crystal, space group, case, measured, theory, remark, result
hexagonal WSTe, P-6m2, 1.5 GPa, -, optB88-vdW, -, average volume per atom 21.7 Å^3/atom
SiGe, P21/m, -1% biaxial strain in the (001) plane, -, DFT (r2SCAN), -, average volume per atom 21.0 Å^3/atom
trigonal HfSiC2, P3m1, -, -, DFT-PBEsol, -, average electron effective mass 0.81 m_e
Sc2Au2O3Se3, C2, -0.5% uniaxial strain along [100], -, DFT-PBEsol, -, strain energy 0.176 meV atom⁻¹; axial stress under uniaxial loading (tensile positive) -0.659 GPa
hexagonal tungsten molybdenum sulfide WMoS4, P-6m2, -, -, PET-OMAD-S+D3(BJ) (machine-learned potential), -, lowest zone-center optical phonon frequency (negative if imaginary) 37.19 1/cm
rhombohedral Ba2PTaS6, R-3, -, -, DFT-PBE, -, hole conductivity effective mass (directional harmonic mean) 0.183 m_e
monoclinic indium monotelluride (InTe), C2/m, -, "InTe (tetragonal TlSe-type, I4/mcm): band gap 0.4 eV (77 K, scanning tunnelling spectroscopy)", HSE06@PBE, "doubtful: the step to a band edge, which was taken from another method's bands, may not hold here", computed lowest direct band-gap energy E_dir 0.610 eV
trigonal ZrSi4C3Ge2, P3m1, -, -, MACE-MPA-0 (machine-learned potential), -, average volume per atom 14.5 Å^3/atom